1. orthorhombic HfNb3CN2 [Imm2, orthorhombic]: PBEsol DOS near EF (about ±0.2 eV) 0.440 states/eV per atom, Hill-averaged shear modulus GH 152.1 GPa, isotropic Young's modulus in the Voigt–Reuss–Hill (VRH) scheme 383.7 GPa, ν (Hill average) 0.262, polycrystalline longitudinal sound velocity 6.996 km/s, polycrystalline transverse sound velocity 3.975 km/s
2. monoclinic CsRbH2Se2 [Pm, monoclinic]: MACE-MPA-0 (machine-learned potential) (remark: doubtful: it relaxed to a cell whose proportions differ from the given one's by over 8%) lowest q = 0 optical phonon frequency ν_opt (minus sign if imaginary) 22.81 cm^-1
3. γ-GaSe [R3m], -0.8% uniaxial strain along [11-20]: BEEF-vdW calculated bandgap energy 0.98 eV; vs lab value: unstrained GaSe (R3m): band gap 2.0 eV
4. rhombohedral MnMo4 [R-3m, rhombohedral]: MS-PBEl (remark: not the ground state) V/N 15.1 Å³ per atom
5. tetragonal CuBS2 [I-42d, tetragonal]: PBEsol V/N 13.8 Å³ per atom
6. hexagonal Ti2ZrMoN4 [P-6m2, hexagonal]: optB88-vdW (remark: doubtful: it includes the strain energy of another functional's geometry) ΔHf -1.37 eV per atom
7. rhombohedral MgCdO2 [R3m, rhombohedral]: r2SCAN V/N 14.0 Å³ per atom
8. cubic WRu2Zn [Fm-3m, cubic]: HSE06 (remark: doubtful: it includes the strain energy of another functional's geometry) ΔHf -0.26 eV per atom
9. Si5C [Imm2], at 3 GPa: PBEsol maximum first-shell bond length around silicon 2.325 Å, relative volume change -2.460 %
10. trigonal GaBNP [P3m1, trigonal]: HSE06 lowest q = 0 optical phonon frequency ν_opt (minus sign if imaginary) -165.4 cm^-1
11. V3Ag2 [Fmmm]: r2SCAN+SOC V/N 14.9 Å³ per atom
12. monoclinic Ta4Ge3Sn [Pm, monoclinic]: PBEsol V/N 18.7 Å³ per atom